DFT results

HoBiO₃ [R3c] / DFT-HSE06 (remark: 4f levels left out) / calculated VBM–CBM gap 4.28 eV
Ba₅Sb₄ [Cmce] / HSE06, with r²SCAN's spin-orbit correction / calculated band gap energy Eg of the photodiode material 0.70 eV
K4ZnW3O12 [P-1], gap: HSE06, wavelength: 633, height: 127 / MPB, on r²SCAN with the gap of HSE06 / smallest centre-to-centre separation of a waveguide pair at λ = 633 nm 1700 nm
Fe₅Si₃ [P6₃/mcm] / DFT-r2SCAN / volume per atom 11.4 Å³ per atom [measured: volume = 11.58 Å³/atom (diffraction)]
Fe₂CoB₂ [P4/mbm] / r²SCAN+DMFT at 600 K with a fixed double counting / relative change in resistivity for a tenfold reduction in the assumed scattering rate 20 % / DMFT-calculated κel at 600 K 15.7 W/m-K
AgMg₂InSe₄ (0 0 1) surface [Cm] / r²SCAN+rVV10 / surface energy σ 0.53 J m⁻²
Ca₂Ni₃O₈ [C2/m], temperature: 300, mass of: Ca, mass: 300.0 / Boltzmann equation in the hybrid HSE06, with Ca's mass set to 300 / off-diagonal share of the phonon thermal conductivity at 300 K in an HSE06 BTE calculation with the mass of one atomic species changed 1.59 % / Γ_4ph/Γ_total of heat-carrying modes (300 K, BTE, HSE06, modified mass for one element) 3.1 % / 50% heat accumulation mean free path Λ50 at 300 K from the Boltzmann transport equation (HSE06, mass substitution on one element) 90.9 nm / κL along a at 300 K (HSE06 BTE, one element's mass changed) 9.90 W/m-K / b-axis lattice thermal conductivity κ_lat at 300 K with mass substitution on one element (HSE06, phonon BTE) 12.17 W/m-K / κph parallel to c at 300 K from the Peierls–Boltzmann equation at the HSE06 level, with one element assigned a different mass 14.33 W/m-K
Hf₃SiC₂ [P6₃/mmc] / DFT-r2SCAN / volume per atom 14.5 Å³ per atom
TaAl₅ (112̄2) surface [P6₃22] / r²SCAN+rVV10 / work function Φ 4.22 eV
CsCl-type BaS / PBE0 / calculated VBM–CBM gap 3.13 eV [measured: BaS (rock salt, Fm-3m): band gap = 3.78 eV (indirect)]
Sc3SiS2 [Immm] / DFT-r2SCAN / λ × mean-squared phonon energy from r2SCAN (SOC correction included, if any) 208 meV² / logarithmic average phonon frequency ω_log in r2SCAN, including any spin-orbit correction 26.8 meV
WPd₁₂ [Im3̄] / DFT-r2SCAN / compression modulus 175 GPa
Ca₃Si₉B₃₆C [R3m] / DFT-r2SCAN / formation energy -0.27 eV per atom
Sc₃MgAu₄ [R3̄m] / r²SCAN+rVV10 / formation energy -0.81 eV per atom
InTeS [P21/c] / AMSET without the carriers' screening of phonons (r²SCAN's bands fitted to HSE06's, with spin-orbit coupling) / AMSET-calculated electron mobility μe at 900 K 19 cm2/V·s / maximum n-type power factor at 900 K (AMSET) 10.2 μW/(cm K²) / AMSET thermopower at n = 10¹⁹ cm⁻³ and T = 900 K -207 μV/K / peak n-type ZT at 900 K with an assumed lattice thermal conductivity 0.55 / μe (AMSET, 900 K, second-best axis) 22 cm2/V·s / inverse electron lifetime due to polar phonons in the impurity-free crystal at 900 K 267.0 per ps
Ca₂AsCl [R3̄m] / r²SCAN+rVV10 / max. principal κL (300 K, BTE, r2SCAN) 1.76 W/m-K